At the PBE level, tetragonal TiZrPb2O6 [#123] shows a harmonic mean of the directional hole effective masses of 0.426 m_e.
At the PBE level, In2Sc4GaN7 [Imm2] shows a calculated energy gap of 1.11 eV.
At the MACE-MPA-0 (machine-learned potential) level, orthorhombic VScB4 [#47] shows a bulk modulus of 228 GPa.
At the GFN1-xTB (tight binding) level, In2PAs [P3m1] (-0.5% uniaxial strain along [0001]) shows a lowest ω_opt(Γ) (< 0 if imaginary) of 30.34 cm-1.
At the HSE06@PBE level, cubic GeSi7 [#215] shows a calculated min. direct gap of 0.968 eV.
According to revPBE, tetragonal TiNbBa2O6 [#123] has a density of states within about 0.2 eV of the Fermi energy of 0.218 states/eV per atom.
As measured, InP (P63mc) has a = 4.142, c = 6.801 Å (nanostructure, X-ray diffraction). As measured, InP (zincblende, F-43m) has a density of 4.78 g/cm³. According to PBEsol, wurtzite InP [#186] has an a of 4.149 Å, a unit-cell edge length c of 6.810 Å, a density ρ of 4.768 g/cm3 and an avg. NN distance r_NN of 2.543 Å.
Experimentally, AlCuO2 (R-3m) has a volume of 10.04 Å³/atom (diffraction). At the PBEsol level, tetragonal AlCuO2 [#99] shows a volume of 10.4 Å3/atom.
At the PBEsol level, tetragonal In2Mn3Re3C2 [#99] (biaxial ε_∥ = -0.5%, (110) plane) (remark: not the ground state) shows a density of states within about 0.2 eV of the Fermi energy of 0.957 states/eV per atom, a degree of spin polarisation around E_F of 2.84 %, a highest spin magnetic moment among all atomic sites of 1.979 μ_B, an energy relative to the unstrained structure of 0.550 meV atom⁻¹ and a direction-averaged in-plane stress σ_ip (positive for tension) of -1.311 GPa.
According to rSCAN, rhombohedral AlBiO3 [#160] has a formation energy per atom of -1.86 eV/atom.
According to PET-MAD-S 1.6+D3(BJ) (machine-learned potential), a sheet of ZrSnS4 (+0.75% uniaxial strain in its plane, at right angles to a shortest lattice vector) has a lowest ω_opt(Γ) (< 0 if imaginary) of 55.79 cm-1.
At the PBE level, rhombohedral GeSi5N8 [#166] (biaxial ε_∥ = +0.8%, (0001) plane) shows an a of 5.606 Å, a unit-cell edge length c of 13.66 Å, a density ρ of 4.356 g/cm3, an avg. NN distance r_NN of 1.837 Å, a minimum distance from Ge to its nearest neighbors of 1.973 Å and a longest Ge bond length in the first coordination shell of 1.973 Å.
At the rVV10 level, orthorhombic SnCdO2 [#36] shows a calculated min. direct gap of 1.211 eV.
According to PBEsol, cubic VFeRu2 [#225] (at the lattice parameters of Ru2FeSn) has a density of states within about 0.2 eV of the Fermi energy of 0.712 states/eV per atom, an average Fermi velocity of 2.895 10⁵ m/s, a degree of spin polarisation around E_F of -13.22 %, a G_H of 79.24 GPa, an isotropic Young's modulus in the Voigt–Reuss–Hill (VRH) scheme of 201.5 GPa and an elastic tensor component C11 of 244.7 GPa.
According to PET-OMat-S (machine-learned potential), monoclinic Ni2Pd2SiGe3 [#6] has a bulk modulus of 128 GPa.
At the PBEsol level, YLuAl2O6 [P-3m1] (+1.2% uniaxial strain along [0001]) shows a m_e* of 0.38 m_e.